## the aqueous equilibrium [Co(H2O)6]²⁺ + C3H10N2 ⇌ [Co(C3H10N2)(H2O)4]²⁺ + 2 H2O, ligand, in any protonation state: 1,3-diaminopropane
PBE0-D3(BJ)/SMD//B3LYP-D4 with 12 explicit outer waters results
remark: the same calculation in ωB97M-V/SMD missed its lab check; the method's mean absolute error on like measurements is 2.2 log units
log10 of the binding constant at 25 °C: 10.7

## elementary step SiHF* + * → SiF* + H* on W(110)
harmonic transition-state theory on r²SCAN+rVV10//rev-vdW-DF2 results
remark: the same calculation in rev-vdW-DF2 missed its lab check on barriers
log10 of the forward rate constant in s⁻¹ (200 °C): 13.0
log10 of the forward rate constant in s⁻¹ (300 °C): 13.0
log10 of the forward rate constant in s⁻¹ (400 °C): 13.0
log10 of the backward rate constant in s⁻¹ (300 °C, per site at unit coverages): 8.6

## thermal ALD of TaSi₂ on Si-terminated TaSi₂(10-12) using Ta(CH₃)₃Cl₂, SiCl₄ and H₂ in sequence, doses: 10 Pa for 2 s then 100 Pa for 10 s then 100 Pa for 10 s, with 5 s purges
a mean-field microkinetic model on RPBE//rev-vdW-DF2 (worse than guessing on published processes) results
remark: this model missed its lab check; the model has no sink for the precursor's carbon, so any that stays limits growth; saturation is unsure, as dense layers rebuild the surface; no growth of TaSi2; that may be false, as this functional puts deposition too far uphill
net Si growth per cycle (400 °C): 0.00 atoms/nm²
net Ta growth per cycle (400 °C): 0.00 atoms/nm²

## F on S's site in free-standing monolayer GaS
r²SCAN+rVV10 results
remark: a lower bound, as the guest's own compounds aren't counted; not checked against measurements
formation energy when neutral (Ga-rich, with F from F2 gas): -2.14 eV
formation energy when neutral (S-rich, with F from F2 gas): -0.67 eV

## reaction Ir(CH2CHCH2)3(g) + 3/2 H2(g) → Ir(s) + 3 CH3CHCH2(g)
r²SCAN+rVV10//rev-vdW-DF2 results
remark: this method missed its lab check, putting depositions too far uphill
electronic reaction energy: -2.32 eV
reaction free energy with each gas at 1 bar (200 °C): -3.01 eV
reaction free energy with each gas at 1 bar (300 °C): -3.20 eV
reaction free energy with each gas at 1 bar (400 °C): -3.37 eV

## tetragonal CaCo₂Si₂ (space group No. 139)
r²SCAN + SOC results
remark: not checked against measurements
Fermi surface area summed over both spins: 18.8 Å⁻²
mean Fermi velocity: 5.63 ×10⁵ m/s
density of states at the Fermi level: 0.317 states/(eV atom)

## reaction GeH₂(NH₃)(g) + e⁻ → GeH₂(g) + NH₃⁺(g) + 2e⁻
r²SCAN-D4//ωB97X-D3(BJ) results
remark: not checked against measurements
thermochemical threshold energy at 0 K: 10.96 eV

## CH₃C(CH)(O)O* fragmentation step giving CH₃C(O)O* + CH* on an Ru(10-11) slab
rev-vdW-DF2 results
C-C distance in the transition state (breaking bond): 1.90 Å
magnitude of the transition state's imaginary frequency (rigid slab): 439 cm-1
net Bader charge on the adsorbate in the transition state: -1.25 e
zero-point correction to the forward barrier: -0.05 eV

## 3C-silicon carbide (space group No. 216), H_C
r2SCAN results
unpaired electrons (charge +3): 0.0
unpaired electrons (charge +1): 0.0
unpaired electrons (charge 0): 1
local moment on the H atom (charge 0, in its PAW sphere): -0.01 μB

## polar o-Hf₀.₅Zr₀.₅O₂ with 6.25% of the cations replaced by Gd and 1.56% of the O sites left vacant as compensation, unstressed, one Hf₁₅Zr₁₅Gd₂O₆₃ special quasi-random structure, single-domain, long axis labelled 1, positive 3 along the polarization relative to the fluorite parent phase
r²SCAN+rVV10 results
remark: not checked against measurements
piezoelectric constant e33: -1.52 C/m²
piezoelectric constant e31: -1.37 C/m²
piezoelectric constant e32: -1.65 C/m²
piezoelectric constant e15: -0.20 C/m²
piezoelectric constant e24: 0.65 C/m²

## rhombohedral K₄Au₇Ge₂ (space group No. 166), cell and coordinates from the r²SCAN meta-GGA
PBEsol results
ballistic conductance per area (across the (0001) plane): 0.230 ×10¹⁵ S/m²
ballistic conductance per area (across the (10-10) plane): 0.164 ×10¹⁵ S/m²
ballistic conductance per area (across the (11-20) plane): 0.162 ×10¹⁵ S/m²
ballistic conductance per area (across the (10-11) plane): 0.168 ×10¹⁵ S/m²

## orthorhombic titanium disilicide (space group No. 63)
r2SCAN results
lattice constant a: 3.530 Å
lattice constant b: 13.537 Å
lattice constant c: 3.567 Å
experiment: TiSi2 (Cmcm): a = 3.55, b = 13.49, c = 3.55 Å (film, X-ray diffraction, on the paper's own axes)